Within r²SCAN+D3(BJ), WMoS4 (No. 187) (+0.5% uniaxial strain along [0001]) is found to have a calculated band-gap energy of 1.01 eV. In experiments on unstrained WMoS4 (alloy, P63/mmc), the band gap is 1.4 eV (photoluminescence at ambient conditions).